DFT results

MEAM (force field) gives bcc iridium an energy relative to the fcc structure of 330.9 meV/atom.
r2SCAN predicts that Li3Cu5O4 [C2] has a calculated band gap of 1.64 eV.
LDA gives TiRh2CuAl8 [Cmmm] a density of states within about 0.4 eV of the Fermi level of 0.390 states/eV per atom.
PBE predicts that HgZnSeTe [R3m] (-2% uniaxial strain along [0001]) has a volume of 29.8 Å³/atom.
PBE gives C2 Ta1 Zr1 [#123] (-1.6% isotropic strain within the (001) plane) a volume of 11.7 Å³/atom.
PBE gives La3Mn2Sn7 [P2/m] a largest spin moment on one atom of 2.830 μB.
optB88-vdW predicts that Mg1 O3 Zn2 [#9] (-4.5% [001] uniaxial strain, lateral dimensions fixed) has a mean electron effective mass of 0.26 m_e.
WC predicts that C6 Ta5 W1 [#65] has a volume of 10.9 Å³/atom.
PBE predicts that Sc3GaN4 [R-3m] has a bulk modulus of 200 GPa.
PBE predicts that tetramanganese nitride (Mn4N) [#221] (+2.4% isotropic strain within the (111) plane) (remark: doubtful) has a density of states at the Fermi level of 1.098 states/eV per atom, a spin polarisation near the Fermi level of 59.67 % and a largest spin moment on one atom of 3.250 μB. In experiments on unstrained Mn4N (perovskite type, Pm-3m), the ordered moment is 3.85 μB (for Mn, Mn(e) site, antiparallel to Mn(f)).
HSE06 predicts that double perovskite cesium silver indium bromide [#225] (at 1.5 GPa) has a calculated smallest direct gap of 1.134 eV. In experiments on Cs2AgInBr6 (Fm-3m) at ambient pressure, the optical gap is 2.36 eV (powder, diffuse reflectance).
PBE gives Ca3 Pb1 [#221] (+1.6% [001] uniaxial strain, lateral dimensions fixed) a mean Fermi velocity of 2.386 10⁵ m/s, an energy relative to the unstrained cell of 1.283 meV/atom and a uniaxial stress, positive in tension of 0.760 GPa.
LDA gives Fe1 Mg1 O2 [#47] (-0.5% isotropic strain within the (001) plane) a largest spin moment on one atom of 3.252 μB, an energy relative to the unstrained cell of 0.627 meV/atom and a mean in-plane stress, positive in tension of -1.859 GPa.
SevenNet-l3i5 (machine-learned potential) gives Ba1 O9 Sr2 Zr3 [#164] (remark: without LO-TO splitting) a highest zone-center phonon frequency of 808 cm-1.
PET-OMAD-S (machine-learned potential) predicts that Si1 Sn1 [#225] has an elastic Debye temperature of 269.7 K.
r2SCAN predicts that Fe4 Nb1 Sc1 [#187] (at 5 GPa) has a density of states within about 0.4 eV of the Fermi level of 0.607 states/eV per atom, a spin polarisation near the Fermi level of 5.74 % and a largest spin moment on one atom of 2.358 μB.
vdW-DF2 gives C2 N2 Ti5 Zr1 [#5] a volume of 13.0 Å³/atom.
PBEsol gives O10 Sb1 Ta3 [#25] (+2.4% strain applied along the [001] axis) a calculated smallest direct gap of 1.764 eV.
rigid-ion Morse (force field) gives Mg1 O2 Zn1 [#166] (+3% strain applied along the [0001] axis) an energy relative to the unstrained cell of 7.373 meV/atom and a uniaxial stress, positive in tension of 8.595 GPa.
MACE-MPA-0+D3(BJ) (machine-learned potential) gives Y2ScInN4 [P2/m] (-1.5% biaxial strain in the (010) plane) a lowest optical phonon at the zone centre (negative if imaginary) of 114.3 cm⁻¹.
PBE gives O6 Pb2 Sn1 Ti1 [#99] a mean electron effective mass of 0.48 m_e.
PET-MAD-S 1.6 (machine-learned potential) gives As3 Lu1 W1 [#167] a formation energy of -0.30 eV/atom.
SevenNet-l3i5 (machine-learned potential) predicts that Mg2 O5 Zn3 [#8] (+1.5% strain applied along the [100] axis) has a volume of 12.4 Å³/atom.
HSE06@PBE gives BaSrO2 [P4/mmm] (at 12 GPa) a calculated band gap of 3.23 eV.